With DFT-PBE, we obtain for Ag1 Cu1 H2 O2 in No. 115 a crystal density of 5.481 g/cm³, an average nearest-neighbour interatomic distance of 1.432 Å, an a of 4.580 Å, a c lattice constant of 2.967 Å and an average of the 4 shortest interatomic distances from the Ag site of 2.328 Å. Calculations on In1 O3 P1 in No. 160 with rev-vdW-DF2 yield a crystal density of 5.398 g/cm³, an average nearest-neighbour interatomic distance of 1.685 Å, an a of 5.511 Å and a c lattice constant of 6.799 Å. Calculations on Se4 Ta1 Te4 W3 in No. 25 with PBE+D3(BJ) yield a crystal density of 9.614 g/cm³, an average nearest-neighbour interatomic distance of 2.603 Å, an a of 3.425 Å, a length of lattice vector b of 13.23 Å, a c lattice constant of 5.942 Å and an average of the 6 shortest interatomic distances from the Ta site of 2.643 Å. With DFT-PBEsol, we obtain for Al2 Ir1 Ta1 in No. 119 a crystal density of 11.76 g/cm³, an average nearest-neighbour interatomic distance of 2.731 Å, an a of 3.862 Å, a c lattice constant of 8.086 Å and an average of the 12 shortest interatomic distances from the Ir site of 2.774 Å. With PBE+D3(BJ), we obtain for In2S3 in R-3m a crystal density of 4.898 g/cm³, an average nearest-neighbour interatomic distance of 2.583 Å, an a of 3.810 Å, a c lattice constant of 26.36 Å and an average of the 6 shortest interatomic distances from the In site of 2.675 Å. In the lab, In2S3 (I41/amd) shows a density of 4.63 g/cm³. With DFT-PBE, we obtain for Na4 O4 Sn1 in No. 2 a crystal density of 3.255 g/cm³, an average nearest-neighbour interatomic distance of 2.154 Å, an a of 5.950 Å, a length of lattice vector b of 5.963 Å, a c lattice constant of 8.970 Å and an average distance from the Na site to its first coordination shell of 2.459 Å. Calculations on Br1 P1 Zn2 in No. 160 with PBE+D3(BJ) yield a crystal density of 4.301 g/cm³, an average nearest-neighbour interatomic distance of 2.360 Å, an a of 3.983 Å, a c lattice constant of 20.37 Å and an average of the 4 shortest interatomic distances from the P site of 2.290 Å. With DFT-PBE, we obtain for Nb3 Sb1 in No. 223 a crystal density of 8.948 g/cm³, an average nearest-neighbour interatomic distance of 2.727 Å, an a of 5.297 Å and an average of the 14 shortest interatomic distances from the Nb site of 3.078 Å. Measurements on it find a density of 8.83 g/cm³ (β-W) and a = 5.262 Å (A15). Calculations on Cu1 O2 Sn1 in No. 6 with PBE+D3(BJ) yield a crystal density of 6.760 g/cm³, an average nearest-neighbour interatomic distance of 2.026 Å, an a of 4.544 Å, a length of lattice vector b of 3.294 Å, a c lattice constant of 10.62 Å and an angle β between the conventional lattice vectors a and c of 96.92 deg. With DFT-PBEsol, we obtain for WO3 in Pm-3m a crystal density of 6.973 g/cm³, an average nearest-neighbour interatomic distance of 1.904 Å, an a of 3.808 Å and a shortest W nearest-neighbor distance of 1.904 Å. Measurements on it find a = 3.772 Å (powder). Measurements on WO3 (monoclinic, P21/c) find a density of 7.2 g/cm³. Calculations on Al1 Cl2 Nb1 Sb2 in No. 10 with PBE+D3(BJ) yield a crystal density of 5.199 g/cm³, an average nearest-neighbour interatomic distance of 2.630 Å, an a of 6.436 Å, a length of lattice vector b of 3.095 Å, a c lattice constant of 6.990 Å and an angle β between the conventional lattice vectors a and c of 95.11 deg. Calculations on Cd1 Cu1 Ge2 O4 in No. 99 with rev-vdW-DF2 yield a crystal density of 6.172 g/cm³, an average nearest-neighbour interatomic distance of 2.072 Å, an a of 3.174 Å, a c lattice constant of 10.29 Å and an average of the 6 shortest interatomic distances from the Cu site of 2.157 Å.